In₄AsP₃ (No. 215) / r²SCAN+rVV10, with faces that a learned potential relaxed and DFT didn't / E_f (5 nm NP, from slabs relaxed by MLIP, not DFT): -0.167 eV per atom
BaAgTeF (No. 166) / G0W0@r²SCAN (with r²SCAN's spin-orbit coupling added) / calculated minimum direct band gap (G0W0+SOC): 2.18 eV / calculated energy difference between the lowest direct and fundamental quasiparticle gaps (G₀W₀ including spin–orbit coupling): 0.03 eV
B2TeF6 (C2) / r²SCAN+rVV10 / modulus of rigidity (G): 7 GPa / Young's modulus of elasticity: 17 GPa
Gd₂Mo₃O₁₂ (No. 230) / DFT-r2SCAN / formation energy from the elements: -2.65 eV per atom
Ru₄PoTe₇ (No. 146) / r²SCAN+rVV10 / average volume per atom: 22.4 Å^3/atom
Sc₂Co₃Ga (No. 166), (0001) surface / RPBE (remark: on (0001), next to Co and Sc) / DFT-RPBE N₂ dissociation barrier relative to the adsorbed molecule: 0.53 eV / dissociative chemisorption energy of N₂ with fragments on neighbouring sites at the RPBE level: -1.94 eV
Li₄RhTa₇O₂₂ (No. 5) / r²SCANh / magnetic moment per atom: 0.00 μB/atom
B₇AsO₁₂ (No. 14) / DFT-r2SCAN / density ρ: 2.24 g/cm³ / formation energy with respect to competing phases: 24 meV/atom / cohesive energy per atom: 6.37 eV per atom
Cs₂₀Ag₈BiAu₂Ta₉Te₄₀ (No. 22) / r²SCAN+rVV10 / magnetic moment per atom: 0.00 μB/atom
GaSiSe (R-3m) / vdW-DF-cx / magnetic moment per atom: 0.00 μB/atom
BaSc₂₁B₂₄Sb₆N₆ (No. 189) / DFT-PBEsol / average volume per atom: 13.2 Å^3/atom
NaPb₁₄GdTe₂₄ (No. 1) / r²SCANh / density ρ: 7.32 g/cm³ / formation energy with respect to competing phases: 88 meV/atom
Rb₃GdSc₂O₆ (No. 122) / DFT-HSE06 / calculated bandgap: 4.58 eV
SrLaZnSbO6 (P21) / DFT-HSE06 / calculated bandgap: 4.35 eV
TbEr3Br6 (P2/m) / DFT-HSE06 (remark: 4f levels left out) / calculated minimum direct band gap: 1.28 eV
ZnTeO4 (P2/c) / DFT-PBEsol / bulk modulus B_0: 139 GPa
Li₂PbHgTe₄ (No. 121) / r²SCAN+rVV10 / average volume per atom: 33.0 Å^3/atom
SrRh₂O₄ (No. 62) / DFT-HSE06 / calculated minimum direct band gap: 2.48 eV
Sc₆WO₁₂ (No. 148) / r²SCAN+rVV10 / average volume per atom: 11.2 Å^3/atom; vs measured: volume 11.66 Å³/atom (diffraction)
Re₃B (No. 12), NM calculation / DFT-r2SCAN / calculated bandgap: 0.00 eV; vs measured: Re3B (Cmcm): band gap 0 eV (a metal, no gap)
Ca₄(SH)(OH)₇ (No. 156) / r²SCAN+rVV10 / formation energy from the elements: -1.91 eV per atom
Hf₃TaC₄ (No. 166) / DFT-r2SCAN / density ρ: 13.11 g/cm³ / formation energy with respect to competing phases: 10 meV/atom / cohesive energy per atom: 8.20 eV per atom / electronic DOS g(E_F): 0.20 per eV per atom
LaBiOS2 (Pmn21) / the RPA on parting layers (on PBEsol's orbitals, with r²SCAN+D4's spacing and relaxation) / RPA exfoliation energy: 32.9 meV/Å²
Ti₂TaGa₂C₂ (No. 164), (0001) surface / DFT-r2SCAN / specific surface energy: 1.22 J/m^2
YbNi4Si (Cmmm) / DFT-PBEsol / formation energy from the elements: -0.55 eV per atom
BaCo2(AsO4)2 (R-3) / DFT-r2SCAN / modulus of rigidity (G): 40 GPa / Young's modulus of elasticity: 100 GPa
Cd₄SeS₃ (No. 31) / DFT-HSE06 / calculated minimum direct band gap: 2.04 eV / calculated band gap with SOC: 1.99 eV
Ta₄W₅ (No. 139), Cu in dilute solid solution / DFT-r2SCAN / Cu solution energy E_sol: 0.68 eV / copper solution energy E_sol at saturation: 0.68 eV / ΔV per Cu atom: -2.3 Å³ / change in heat of solution ΔH_sol on going from the elemental reference to saturation: 0.00 eV
Cd₃ZnTe₄ (No. 215), (310) surface / DFT-r2SCAN (remark: perhaps lowered by a distortion) / specific surface energy: 0.37 J/m^2
CsHf₁₂B₁₆Bi₇ (No. 156) / r²SCAN+rVV10 / formation energy from the elements: -0.78 eV per atom
Hf₂ZrO₆ (No. 29) / DFT-HSE06 / calculated minimum direct band gap: 5.91 eV / calculated band gap with SOC: 5.69 eV
Li₇Zn₈N₈ (No. 216), neutral nitrogen vacancy defect / DFT-r2SCAN / change in total supercell magnetisation on introducing a vacancy: 0.00 μ_B